{"formula": "Co2NiSi6(100) surface", "sg": "Immm", "case": "3.8-Å-thick slab", "xc": "BLYP", "remark": "doubtful: it includes the strain energy of another functional's geometry", "surface energy [J/m²]": 1.00}
{"formula": "L12 Pd3Au", "xc": "PBEsol", "remark": "doubtful", "mean Fermi velocity [10⁵ m/s]": 2.547}
{"formula": "InAlO3", "sg": "Cc", "xc": "PBE", "lattice constant a [Å]": 9.874, "lattice constant b [Å]": 6.128, "lattice constant c [Å]": 5.445, "density [g/cm³]": 4.091, "mean distance to the nearest neighbour [Å]": 1.839, "β of the conventional cell [°]": 110.7}
{"formula": "Pb3Se2Te(010) surface", "sg": "C2/c", "case": "19.8-Å-thick slab", "xc": "rev-vdW-DF2", "electron affinity [eV]": 4.50}
{"formula": "Sc4SeTe5", "case": "sheet", "xc": "HSEsol", "ionization energy [eV]": 5.75}
{"formula": "HfZrSe4", "sg": "C2/m", "case": "sheet, 1 layer", "xc": "r2SCAN+D3(BJ)", "mean distance to the nearest neighbour [Å]": 2.670, "height between the outermost atoms [Å]": 3.127, "lattice constant a [Å]": 3.775, "lattice constant b [Å]": 6.533}
{"formula": "HfSn3Se8", "case": "sheet", "xc": "PBEsol", "remark": "doubtful: the cell and its end members may not have kept one structure", "energy of mixing from SnSe2 and HfSe2 as such sheets [meV/atom]": 47.13}
{"formula": "Nb(111) surface", "sg": "Im-3m", "case": "8.6-Å-thick slab", "xc": "PBE", "surface energy [J/m²]": 2.39, "experimental value": "Nb (Im-3m): mean surface energy 2.1 J/m² (high temperature, printed temperature unit doubtful)"}
{"formula": "hexagonal La2O3", "xc": "PBEsol", "volume [Å³ per atom]": 16.0, "experimental value": "La2O3 (Ia-3): volume 18.62 Å³/atom (diffraction)"}
{"formula": "PtNiSi2", "sg": "Pmn21", "case": "(010) surface, 5.4 Å film", "xc": "r2SCAN", "density of states within about 0.2 eV of the Fermi level [states/eV per atom]": 0.594}
{"formula": "Sc2AlN3(001) surface", "sg": "Cmcm", "case": "8.7-Å-thick slab", "xc": "LAK", "remark": "doubtful: it includes the strain energy of another functional's geometry", "surface energy [J/m²]": 1.01}
{"formula": "Ni3ZnPt2", "sg": "C2/m", "xc": "PBE", "remark": "doubtful: the cell and its end members may not have kept one structure", "energy of mixing from NiZn and NiPt in the P4/mmm structure [meV/atom]": -30.25}
{"formula": "GaAl5PSb5", "sg": "Pm", "xc": "PBE", "volume [Å³ per atom]": 28.4}
{"formula": "SnGeSi6", "sg": "Amm2", "xc": "PBEsol", "volume [Å³ per atom]": 22.4}
{"formula": "HfNbO4", "sg": "I41/amd", "xc": "MACE-MPA-0 (machine-learned potential)", "volume [Å³ per atom]": 10.8}
{"formula": "Si2SbAs3O14", "sg": "P3", "xc": "SevenNet-0 (machine-learned potential)", "remark": "doubtful: the cell and its end members may not have kept one structure", "energy of mixing from SiSb2O7 and SiAs2O7 in the P63/m structure [meV/atom]": 5.480}
{"formula": "CoNiSi4", "sg": "I41/amd", "case": "(110) surface, 3.8 Å film", "xc": "r2SCAN", "work function [eV]": 4.69}
{"formula": "TiCrP(10-10) surface", "sg": "P-62m", "case": "22.0-Å-thick slab", "xc": "PET-OMat-S (machine-learned potential)", "surface energy [J/m²]": 2.36}
{"formula": "L11 PtCu", "sg": "R-3m", "xc": "PBE", "lattice constant a [Å]": 2.734, "lattice constant c [Å]": 12.98, "experimental value": "a = 2.7, c = 12.9 Å (L1_1 (rhombohedral, ordered))"}
{"formula": "HfZr2Se6", "sg": "R-3", "case": "sheet, 1-layer slab", "xc": "PBE0@PBE", "electron affinity [eV]": 4.37}
{"formula": "GaAlB2N4(010) surface", "sg": "Cm", "case": "7.1-Å-thick slab", "xc": "PBEsol", "calculated band gap [eV]": 2.07}
{"formula": "GaAl2P2As", "sg": "P3m1", "case": "lead-on-aluminum substitution (Pb_Al) (next to 3 As and 1 P), 1/8 substitution", "xc": "PBEsol", "substitution energy [eV]": 2.36}
{"formula": "HfVGe", "sg": "I4/mmm", "xc": "PBE", "lattice constant a [Å]": 3.723, "lattice constant c [Å]": 14.42, "density [g/cm³]": 10.04, "mean distance to the nearest neighbour [Å]": 2.656, "shortest distance between two atoms [Å]": 2.622, "experimental value": "a = 3.72 Å"}
{"formula": "ordered W0.5Mo0.5Te2", "sg": "Pmma", "xc": "LDA", "lowest optical phonon at the zone centre (negative if imaginary) [cm⁻¹]": 28.83}